DFT results

compound, space group, case, method, remark, result, experimental value
monoclinic Ba2 La1 Nb1 O6(0 1 0) surface, No. 12, 12.1 Å thick film, PBEsol, -, mean distance to the nearest neighbour 2.153 Å; distance between the film's outermost nuclei 11.32 Å; shortest distance between two atoms 1.840 Å, -
zinc-blende HfC, F-43m, "(110) surface, 3.6 Å film", LDA, -, electron affinity 3.02 eV, -
Mg4ZnS5, C2/m, "(100) surface, 10.6 Å film", r2SCAN, -, electron affinity 3.47 eV, -
NiAs-type chromium antimonide(10-10) surface, -, 13.7 Å thick film, r²SCAN+rVV10, doubtful: it includes the strain energy of another functional's geometry, surface energy 1.16 J/m2, -
hexagonal C2 N2 Nb3 V1(11-20) surface, No. 187, 9.1 Å thick film, PBE, -, density of states within about 0.2 eV of the Fermi level 0.567 states/eV per atom, -
orthorhombic As1 P1 Ta2(0 1 0) surface, No. 44, 8.5 Å thick film, RPBE, -, density of states within about 0.2 eV of the Fermi level 0.663 states/eV per atom, -
FeSi-type osmium monosilicide, No. 198, -, PBEsol, -, calculated smallest direct gap 0.557 eV, band gap = 0.34 eV (cubic)
orthorhombic FeB (iron monoboride), No. 62, "(0 0 1) slab, 5.9 Å thick film", PBEsol, -, density of states within about 0.2 eV of the Fermi level 0.605 states/eV per atom; spin polarisation near the Fermi level -51.62 %; largest spin moment on one atom 1.899 μB, -
rhombohedral Fe3 Ga1 O6, No. 146, "lead on the gallium site (Pb_Ga), sublattice concentration 1/4", LDA, doubtful: it includes the strain energy of another functional's geometry, substitution energy 3.45 eV, -
tetragonal Ca2 Ge1 N4 Ti1, No. 82, -, TPSS, -, hole mass (harmonic mean over directions) 2.012 m_e, -
HfZrSi2SeS, Imm2, -, PET-OMAD-S (machine-learned potential), -, energy of formation -1.21 eV/atom, -
monoclinic S3 Te2 Zn5, No. 5, "neutral vacancy on the zinc sublattice (V_Zn) (site 3 of 3), 40-atom supercell, referenced to the pure elements", PBEsol, -, defect formation energy 2.50 eV, -
trigonal Ge2 Pd6 Si1, No. 143, -, PBE, -, density of states within about 0.4 eV of the Fermi level 0.233 states/eV per atom; energy of mixing from Pd2Si and Pd2Ge in the P31m structure 5.042 meV/atom, -
L1₀-ordered AuAg(1 1 0) surface, -, 10.3 Å thick film, PBE, -, work function 4.55 eV, -
AlSb (aluminum antimonide), -, "(100) film, ~14 Å thick, outermost Sb replaced by As", PW91, -, work function 4.29 eV, -
TaW2Si6, C2/m, "neutral W vacancy, 27-atom cell, from the pure elements", PBEsol, -, defect formation energy 3.67 eV, -
orthorhombic Ga1 In2 P3(1 0 0) surface, No. 44, 4.0 Å thick film, GLLB-SC, -, calculated smallest direct gap 3.070 eV, -
tetragonal Ba1 Ni1 S2, No. 129, -, PBEsol, -, lattice constant a 4.350 Å; lattice constant c 8.790 Å; density 5.194 g/cm³; mean distance to the nearest neighbour 2.485 Å; shortest distance between two atoms 2.267 Å, "a = 4.44, c = 8.897 Å (tetragonal layered, edge-sharing NiS5 pyramids, single crystal, single-crystal x-ray diffraction), density = 4.93 g/cm³ (tetragonal, single crystal, from cell volume, X-ray)"
orthorhombic Al5 Cu1(1 0 0) surface, No. 65, 3.9 Å thick film, PBEsol, -, calculated band gap 0.00 eV, -
BaCl2 (barium chloride), -, "(10-10) film, ~14 Å thick", HSE06@PBE, -, calculated smallest direct gap 6.040 eV, -
trigonal Al2 As1 Ga2 N3, No. 156, "iron on the gallium site (Fe_Ga) (4-fold site), sublattice concentration 1/8", PBE, -, lattice constant a 3.337 Å; lattice constant c 11.34 Å; mean distance from the doped site to its 4 nearest neighbours 2.072 Å; change in volume per atom -0.938 %, -
orthorhombic ruthenium diboride(1 0 0) surface, -, 4.3 Å thick film, PBEsol, -, mean distance to the nearest neighbour 1.861 Å; distance between the film's outermost nuclei 2.685 Å; shortest distance between two atoms 1.707 Å, -
orthorhombic GaN (gallium nitride), No. 36, "magnesium on the gallium site (Mg_Ga), doped at 1 in 16, biaxially strained by +1.2% in the (11-20) plane", SevenNet-l3i5 (machine-learned potential), -, substitution energy 0.10 eV, -
trigonal Ga4 S1 Se2 Te1, No. 156, "neutral vacancy on the gallium sublattice (V_Ga) (site 3 of 4), 32-atom supercell, referenced to the pure elements", PET-OMat-S+D3(BJ) (machine-learned potential), -, defect formation energy 1.20 eV, -
trigonal Al1 Ga1 N1 P1, No. 156, -, RPBE, -, calculated band gap 0.00 eV, -
Ta3CN2, Amm2, "(010) surface, 9.0 Å film", PBEsol, -, work function 4.67 eV, -
B2 KCl, Pm-3m, "(110) surface, 8.1 Å film", HSE06@PBE, -, calculated band gap 5.36 eV, "bulk KCl (rocksalt, Fm-3m): band gap = 8.4 eV"
monoclinic In1 Sn1(0 1 0) surface, No. 12, 8.5 Å thick film, AM05, -, work function 3.64 eV, -
ZnTe, F-43m, "(110) surface, 15.3 Å film", HSE06@PBE, -, calculated smallest direct gap 2.273 eV, bulk ZnTe (F-43m): band gap = 2.39 eV (2 K)
monoclinic Ni2 P2 S3 Te3, No. 8, "sheet, layer count 2", rev-vdW-DF2, -, mean distance to the nearest neighbour 2.244 Å; height between the outermost atoms 9.609 Å; mean spacing of the layers 6.358 Å, -
trigonal Al1 Ga2 N1 P2(11-20) surface, No. 156, 3.6 Å thick film, WC, -, ionization energy 5.69 eV, -
monoclinic Ga1 N2 O1 P1(0 1 0) surface, No. 8, 8.8 Å thick film, PBE0@PBE, -, calculated smallest direct gap 5.247 eV, -